Calculated properties

compound & space group & system & method & remark & result & measured \\
\hline
Ge3 O4 Zn1 & Pmm2 & - & rVV10 & - & calculated band gap 0.97 eV & - \\
Al1 As3 Ga1 In1(0 1 0) & Imm2 & 4.2 Å thick & r2SCAN+D3(BJ) & - & surface energy 0.69 J/m2 & - \\
Ba3CdFe2O6 & C2/m & - & SevenNet-l3i5 (machine-learned potential) & - & bulk modulus 78 GPa & - \\
tetragonal rutile vanadium dioxide(1 0 0) & - & 11.3 Å thick & DFT (r2SCAN) & doubtful: it includes the strain energy of another functional's geometry & surface energy 0.73 J/m2 & - \\
Ag1 Cu1 Ti4 & P4/mmm & - & DFT (PBEsol) & - & lattice constant a 2.902 Å; lattice constant c 11.18 Å; density 6.399 g/cm³; mean distance to the nearest neighbour 2.738 Å; shortest distance between two atoms 2.669 Å & - \\
GaBP2 & R3m & (11-20) surface, 7.1 Å film & DFT (r2SCAN) & - & electron affinity 4.56 eV & - \\
tellurium & - & (001) slab, roughly 10 Å in thickness, outermost Te sites occupied by Se & DFT (PBE) & - & mean distance to the nearest neighbour 2.788 Å; height between the outermost atoms 5.576 Å; distance from a replaced site to the nearest atom of the rest of the film 2.788 Å & - \\
low kalsilite (KAlSiO$_{4}$) & - & - & DFT (PBEsol) & - & calculated widest gap near the Fermi level 4.528 eV; calculated gap between filled and empty levels 4.528 eV & - \\
Hf3 O8 Zr1 & Amm2 & neutral vacant Hf site (Vac$_{Hf}$) (site 1 of 2), 24 atoms/cell & DFT (PBEsol) & - & net spin moment of the cell 4 μB; largest spin moment on one atom 0.611 μB & - \\
Mo1 Nb1 Si6 Ti1 & P2 & neutral vacant Ti site (Vac$_{Ti}$), 36-site supercell, all Δμ = 0 relative to the elemental phases & PET-OMat-S (machine-learned potential) & - & formation energy 3.73 eV & - \\
Mo1 S1 Se3 Sn1 & Cm & two-dimensional crystal, 1L nanosheet & DFT-LDA & doubtful: it includes the strain energy of another functional's geometry & formation energy -0.22 eV/atom & - \\
CuRh2Se4 & I41/amd & Bi substituting for Se, 1 in 16 & DFT (PBEsol) & doubtful: this method may have relaxed the cell to another structure than the given one & density of states within about 0.4 eV of the Fermi level 0.385 states/eV per atom & - \\
Pb3CGe2 & F222 & - & DFT-LDA & - & density of states within about 0.4 eV of the Fermi level 0.277 states/eV per atom & - \\
La2 Mg1 Ni2 & P4/mbm & Zn-on-Ni substitution (Zn$_{Ni}$), with 12.5% zinc & DFT (PBE) & - & density of states within about 0.4 eV of the Fermi level 0.797 states/eV per atom & - \\
Zn8Se2TeS5 & Pm & - & PET-MAD-S 1.6 (machine-learned potential) & - & formation energy -0.90 eV/atom & - \\
SiO2 & - & (0001) film, about 7 Å thick, with Se for the outermost O & HSE06@PBE & - & electron affinity 3.66 eV & - \\
Al4 Pd1 Zn1(1 0 0) & I422 & 6.2 Å thick & DFT-LDA & doubtful & density of states within about 0.2 eV of the Fermi level 0.491 states/eV per atom & - \\
Se2 Te2 V1 W1 & P$\bar{6}$m2 & I-on-Te substitution (I$_{Te}$), site fraction 1/8 & rVV10 & - & substitution energy -0.45 eV & - \\
Cl4 Cs6 O1 & R$\bar{3}$c & - & DFT (PBEsol) & - & volume 37.3 Å³/atom & volume 38.18 Å³/atom (diffraction) \\
K1 Na1 Te1 & Pnma & - & HSE06@PBE & - & calculated band gap 2.76 eV & - \\
Co1 Ni1 Si1 Sn1(1 1 0) & P4mm & 6.8 Å thick & DFT-LDA & - & surface energy 1.05 J/m2 & - \\
Hf3Ti3N4O6 & Amm2 & neutral Hf-on-Ti antisite (next to 3 N and 3 O), 48-atom cell & DFT (PBEsol) & - & calculated widest gap near the Fermi level 2.038 eV; calculated gap between filled and empty levels 2.038 eV & - \\
SiGe5P6 & - & sheet & DFT (PBE) & - & electron affinity 4.15 eV & - \\
hcp silver(0001) & P6$_{3}$/mmc & 16.4 Å thick & DFT-LDA & - & density of states within about 0.2 eV of the Fermi level 0.304 states/eV per atom & - \\
PtFe & - & (110) film, about 8 Å thick & DFT-LDA & - & work function 5.32 eV & - \\
zinc oxide(10$\bar{1}$0) & - & 8.4 Å thick & PBE+D3(BJ) & - & ionization potential 5.85 eV & ionisation energy 7.82 eV ((10-10) face) \\
PtS & P42/mmc & (101) surface, 15.3 Å film & DFT (PBEsol) & - & ionization potential 5.47 eV & - \\
Co1 Ni1 Si2 & Pmc2$_{1}$ & - & DFT (PBEsol) & - & lattice constant a 3.107 Å; lattice constant b 5.750 Å; lattice constant c 5.190 Å; density 6.224 g/cm³; mean distance to the nearest neighbour 2.256 Å; shortest distance between two atoms 2.240 Å & - \\
Al1 La1 Lu5 O12 Sc1 & Cm & - & DFT (r2SCAN) & - & density 8.006 g/cm³; mean distance to the nearest neighbour 2.038 Å; lattice constant a 11.16 Å; lattice constant b 8.748 Å; lattice constant c 5.431 Å; β of the conventional cell 90.15 ° & - \\
B4SbP3 & P-43m & neutral P vacancy, 32-atom cell & MS2 & - & net spin moment of the cell 1 μB; largest spin moment on one atom 0.036 μB & - \\
S1 Se1 W1 & R3m & two-dimensional crystal, number of layers: 2 & HSE06@PBE & - & calculated band gap 1.47 eV & S1 Se1 W1 (R3m): optical gap 1.84 eV (film, 1 layer, photoluminescence band centre) \\
Ba2 O9 Sr1 Ti3 & P4mm & Ga-on-Ti substitution (Ga$_{Ti}$) (site 3 of 3), site fraction 1/6 & r2SCAN+rVV10 & - & substitution energy 6.14 eV & - \\